First-principles data

hexagonal YGaO3 (P63cm), P substituting for Ga, 1 in 6 | hybrid DFT (HSE06) | calculated largest energy gap near the Fermi level 3.443 eV | calculated HOMO-LUMO gap 3.443 eV
Zr3Mn2Au (P4/mmm), (110) surface, 4.5 Å film | PBEsol+DMFT | max. long-lived d moment (PM state) 0.288 Bohr magnetons | instantaneous d-shell moment (maximum over sites) 1.963 Bohr magnetons | effective mass enhancement 1.151
Pd₂Ti (001) (I4/mmm, no. 139), d_slab = 17.2 Å | BEEF-vdW (remark: doubtful: it includes the strain energy of another functional's geometry) | specific surface energy 1.52 J m-2
TaCrSr₂O₆ (I4/m, no. 87) | r2SCAN+rVV10 (remark: not the ground state) | calculated largest energy gap near the Fermi level 2.008 eV | calculated HOMO-LUMO gap 2.008 eV
Ga₄P₃Sb (I4̄2m, no. 121), neutral point defect V_Sb, supercell size: 32 atoms, reference: pure elements | DFT (PBEsol) | energy of formation 2.86 eV
Al₂Np (Fd3̄m, no. 227) | DFT (LDA) | density of states within about 0.4 eV of the Fermi energy 1.996 states/eV per atom | spin polarization ratio near the Fermi energy 62.41 % | maximum site-projected spin moment 3.669 Bohr magnetons; vs experiment: ordered moment = 1.5 μB (polycrystal, for Np, neutron diffraction)
AgAu₈Pd₂, (110)-oriented film, slab thickness of about 8 Å, indexed in the ordered cell, Au atoms nearest the surface replaced with Ni | vdW-DF-cx | magnetization M 0.05 μ_B/atom
Ni₂NbZrGe₄ (P4mm, no. 99) | DFT (PBEsol) | density of states within about 0.4 eV of the Fermi energy 0.612 states/eV per atom | spin polarization ratio near the Fermi energy -4.24 % | maximum site-projected spin moment 0.204 Bohr magnetons